MgPb2SnSe4 (P-1), Br substituting for Se (next to 1 Mg, 3 Pb and 2 Sn), 1 in 16
functional: LAK
calculated widest gap near the Fermi level: 0.788 eV
calculated gap between filled and empty levels: 0.000 eV

cubic double perovskite strontium aluminum niobate
functional: DD-RSH-CAM
calculated widest gap near the Fermi level: 5.816 eV
calculated gap between filled and empty levels: 5.816 eV

chalcopyrite cadmium tin phosphide (I-42d)
functional: HISS
calculated widest gap near the Fermi level: 1.582 eV
calculated gap between filled and empty levels: 1.582 eV
experiment: band gap = 1.17 eV

tetragonal YIn6GaN8 (P-42m), Y_{In}× center (site 2 of 3), 32-atom supercell
functional: B1WC
calculated widest gap near the Fermi level: 1.339 eV
calculated gap between filled and empty levels: 1.339 eV

ZrGe2O6 (C2/c), V substituting for Zr, 1 in 4
functional: HSE06
remark: doubtful
calculated widest gap near the Fermi level: 2.984 eV

ZrSnS2Se2 (P-3m1)
functional: HSE06+D3(BJ)
calculated widest gap near the Fermi level: 0.811 eV
calculated gap between filled and empty levels: 0.811 eV

2H beta-gallium selenide, C_{Se} center, 1-in-16 replacement
functional: RS-DDH
calculated widest gap near the Fermi level: 1.102 eV
calculated gap between filled and empty levels: 0.879 eV
experiment: undoped GaSe (P63/mmc): band gap = 2.0 eV

orthorhombic ordered Ga0.8Al0.2N (Imm2), B_{Ga} center (site 2 of 2), B doping level: 25%
functional: HISS
calculated widest gap near the Fermi level: 4.979 eV
calculated gap between filled and empty levels: 4.979 eV
experiment: Ga0.8Al0.2N (alloy, P63mc): optical gap = 3.88 eV (film, n-type, on sapphire, from transmission cut-off near 320 nm, nominal composition, optical transmission)